GGA-PBEsol gives B-phase VO₂ (+3.6% shear strain between [010] and [001]) a density of electronic states g(E) within roughly 0.4 eV on either side of the Fermi level of 0.431 states/eV per atom, a near-EF spin polarization of 82.17 %, a max. atomic spin moment ms of 0.792 μB, a strain energy of 2.918 meV per atom and a τ of 2.346 GPa.

r²SCAN predicts that Pb2SnTiO6 [P4/mmm] (remark: doubtful) has a conduction-band effective mass of 0.77 m₀.

GGA-PBEsol gives Al4N2PAs [Pm] a density of electronic states g(E) within roughly 0.2 eV on either side of the Fermi level of 0.090 states/eV per atom.

HSE gives SnO2 [P3221] a calculated direct band gap of 3.386 eV. Experiment gives SnO2 (P42/mnm) a band gap of 3.6 eV (300 K, optical).

GGA-PBEsol predicts that T′-phase La₂CuO₄ (+0.75% shear strain between [100] and [001]) has a strain energy of 0.118 meV per atom and a τ of 0.360 GPa.

GGA-PBEsol gives cubic TiSi [Pm-3m, #221] (at 1.5 GPa) an average volume per atom of 14.4 Å^3/atom.

GW (G₀W₀@PBE) gives trigonal Ga₄TeSe₂S [P3m1, #156] a calculated energy gap of 1.17 eV.

GGA-PBE predicts that rhombohedral Al₂O₃ [R3m, #160] has an E − E(R-3c) of 90.42 meV per atom.

GGA-PBEsol gives monoclinic GeSi₃ [P2/m, #10] (-2.4% biaxial strain in the (100) plane, other dimensions held) (remark: without LO-TO splitting) a maximum zone-center phonon frequency (no LO-TO splitting) of 516 cm-1. In the lab, Si0.75Ge0.25 (diamond-type random alloy, Fd-3m) shows a highest zone-centre phonon of 502 cm⁻¹ (film, 300 K, Raman scattering).

GGA-PBE gives tetragonal ScNbO₄ [P-4m2, #115] (remark: doubtful: it includes the strain energy of another functional's geometry) an E_f of -2.91 eV/atom.

MACE-MPA-0 (machine-learned potential) predicts that cubic Sr₂HfPbO₆ [Fm-3m, #225] has a bulk modulus B of 144 GPa.

PBE+D3(BJ) gives trigonal Sn₂Se₃Te [P3m1, #156] an average volume per atom of 26.3 Å^3/atom.

r²SCAN predicts that a two-dimensional crystal of MoSSe (+6% biaxial strain in its plane) has a mean NN distance of 2.492 Å, a vertical height h between the lowest and highest atoms of 3.255 Å, a shortest Se–neighbor distance in the first coordination shell of 2.568 Å and a maximum first-shell Se–neighbour separation r_max of 2.591 Å.

GGA-PBEsol predicts that rhombohedral GeSi₅C₅Sn [R3, #146] (-1% biaxial strain in the (0001) plane) (remark: doubtful) has a conduction-band effective mass of 0.33 m₀.

LDA+SOC predicts that a sheet of WMoTe4 has a conduction band minimum below the vacuum level of 4.01 eV.

GGA-PBEsol gives α-Na₂MgPb an E_f of -0.15 eV/atom.

GGA-PBE predicts that Pd2SeTe [P-6m2] (-1% biaxial strain in the (0001) plane) has a calculated energy gap of 0.00 eV.

HSE06@PBE gives alpha-cristobalite SiO2 [P41212] (+2% uniaxial strain along [110], other dimensions held) a calculated direct band gap of 7.352 eV. In experiments on unstrained SiO2 (P42/mnm), the optical gap is 8.75 eV (single crystal, 290 K, optical absorption threshold).

PET-OMAD-S (machine-learned potential) gives orthorhombic TaTiSi₂ [Cmmm, #65] (+1.6% biaxial strain in the (010) plane) a strain energy of 7.730 meV per atom and an average of the two in-plane principal stresses (tension taken as positive) of 4.942 GPa.

GGA-PBE predicts that rhombohedral Pb₂SSe [R-3m, #166] has a calculated direct band gap of 0.464 eV. When PbS0.5Se0.5 (alloy, Fm-3m) is measured, the band gap is 0.33 eV (300 K).

PBE+U predicts that tetragonal Ba₄Ti₂MnO₁₀ [I4/mmm, #139] has an average volume per atom of 14.1 Å^3/atom.

GGA-PBE gives FeNiAs8 [C2/c] a length of lattice vector a of 5.629 Å, a unit-cell edge length b of 11.27 Å, a length of lattice vector c of 12.07 Å and a cell angle beta (conventional cell) of 92.60 deg.

GGA-PBEsol gives C1b MnCoSb a density of electronic states g(E) within roughly 0.2 eV on either side of the Fermi level of 0.582 states/eV per atom, a Fermi velocity averaged over the Fermi surface of 3.285 10⁵ m/s, a near-EF spin polarization of 91.04 % and a max. atomic spin moment ms of 3.100 μB.

HSEsol gives tetragonal LiBPbO₄ [I-4, #82] a calculated energy gap of 2.87 eV.

PET-OMat-S (machine-learned potential) gives cubic TmNiSb [F-43m, #216] an E_f of -0.89 eV/atom.

GGA-PBEsol gives hexagonal La₈Se [P-62m, #189] a density of electronic states g(E) within roughly 0.2 eV on either side of the Fermi level of 1.422 states/eV per atom.

GGA-PBE gives orthorhombic InVO₃ [Pnma, #62] (on the lattice of InCrO3) a density of electronic states g(E) within roughly 0.4 eV on either side of the Fermi level of 0.480 states/eV per atom, a near-EF spin polarization of 95.45 % and a max. atomic spin moment ms of 1.779 μB.

GGA-PBEsol predicts that cubic Cr₃Si [Fm-3m, #225] has a magnetic moment per atom of 0.22 μ_B/atom.

GFN1-xTB (tight binding) predicts that a two-dimensional crystal of AlB₃N₂P₂ (-1.5% biaxial strain in its plane) has a strain energy of 5.270 meV per atom and a mean in-plane 2D stress (positive = tensile) of -2.851 N/m.

GGA-PBEsol gives monoclinic InGaAl₆N₈ [Pm, #6] (-1.2% uniaxial strain along [010]) a length of lattice vector a of 5.519 Å, a unit-cell edge length b of 3.127 Å, a length of lattice vector c of 10.27 Å, a ρ_calc of 4.294 g/cc, a mean NN distance of 1.902 Å and a shortest N–neighbor distance in the first coordination shell of 1.835 Å.

GGA-PBEsol predicts that trigonal RuCuCo [P3m1, #156] has a ρ_calc of 10.38 g/cc, a mean NN distance of 2.498 Å, a length of lattice vector a of 2.576 Å, a length of lattice vector c of 12.44 Å and a mean distance between the copper site and the 12 closest atoms of 2.580 Å.

rev-vdW-DF2 gives 2H-WS2 [P63/mmc] a GH of 43.55 GPa, a Hill-averaged Young's modulus of 105.1 GPa, an elastic modulus C11 of 243.9 GPa, an elastic modulus C12 of 53.66 GPa and an elastic modulus C13 of 10.75 GPa. As measured, WS2 (P63/mmc) has a Young's modulus of 302.4 GPa (monolayer).